{"compound": "orthorhombic Ba2Cu3LaO7", "system": "-3% uniaxial strain along [001]", "method": "GGA-PBE", "longest Cu bond length in the first coordination shell [Å]": 2.122, "average strain perpendicular to the loading direction [%]": 0.711}
{"compound": "rock-salt HfN", "system": "at 1.5 GPa", "method": "GGA-PBE", "mean density of states in a window of roughly ±0.2 eV centred on E_F [states/eV per atom]": 0.311, "mean Fermi speed [10⁵ m/s]": 10.71, "isotropically averaged Drude plasma energy [eV]": 9.143, "product of resistivity and electron mean free path, averaged over directions [10⁻¹⁶ Ω m²]": 6.616, "measured": "HfN (Fm-3m): plasma energy 8.01 eV (film, 295 K, Drude-Lorentz fit to published optical spectra)"}
{"compound": "BN6Sc4Y", "space_group": "No. 156", "method": "MACE-MPA-0 (machine-learned potential)", "remark": "without LO-TO splitting", "maximum zone-center phonon frequency (no LO-TO splitting) [cm⁻¹]": 1082}
{"compound": "Al2Cu", "space_group": "No. 12", "method": "GGA-PBEsol", "mean density of states in a window of roughly ±0.2 eV centred on E_F [states/eV per atom]": 0.307}
{"compound": "Ca2F3Cl", "space_group": "R3m", "system": "at 2 GPa", "method": "PET-MAD-S 1.6 (machine-learned potential)", "atomic volume [Å³/atom]": 16}
{"compound": "In6P5As", "space_group": "C222", "system": "-2.4% biaxial strain in the (001) plane", "method": "r²SCAN", "atomic volume [Å³/atom]": 26}
{"compound": "GeSbScTe4", "space_group": "No. 119", "method": "PET-MAD-S 1.6 (machine-learned potential)", "E_form [eV per atom]": -0.4}
{"compound": "FeNi3", "space_group": "No. 166", "method": "GGA-PBE", "mean density of states in a window of roughly ±0.2 eV centred on E_F [states/eV per atom]": 1.179, "mean Fermi speed [10⁵ m/s]": 2.757, "spin polarization ratio near the Fermi energy [%]": -66.79, "maximum site-projected spin moment [μ_B]": 2.466, "measured": "FeNi3 (phase not stated): ordered moment 2.91 μB (for Fe)"}
{"compound": "AlO7ScSi2", "space_group": "No. 5", "method": "r²SCAN", "atomic volume [Å³/atom]": 10}
{"compound": "Cl6HfZr", "space_group": "No. 149", "system": "at 6 GPa", "method": "PW91", "calculated band gap [eV]": 0.0}
{"compound": "In2S3", "space_group": "No. 148", "method": "LDA", "calculated density [g/cm3]": 4.880, "mean NN distance [Å]": 2.559, "a [Å]": 6.470, "lattice parameter c [Å]": 18.35, "average distance from the In site to its 6 nearest neighbors [Å]": 2.604, "measured": "In2S3 (β, I41/amd): density 4.61 g/cm³"}
{"compound": "BiNbO6Sr2", "space_group": "No. 123", "method": "SevenNet-l3i5 (machine-learned potential)", "softest optical mode frequency at q = 0 (negative if unstable) [cm⁻¹]": -203.3}
{"compound": "AgIn2Zn", "space_group": "No. 225", "method": "PET-OMAD-S (machine-learned potential)", "softest optical mode frequency at q = 0 (negative if unstable) [cm⁻¹]": 65.27}
{"compound": "CoH", "space_group": "Fm-3m", "method": "GGA-PBEsol", "bulk modulus B_0 [GPa]": 238}
{"compound": "GeN2Zn", "space_group": "No. 160", "method": "PBE+D3(BJ)", "calculated density [g/cm3]": 5.896, "mean NN distance [Å]": 1.880, "a [Å]": 3.197, "lattice parameter c [Å]": 15.84, "average distance from the Ge site to its first coordination shell [Å]": 1.785}
{"compound": "In2PSb", "space_group": "No. 156", "method": "LDA", "atomic volume [Å³/atom]": 29}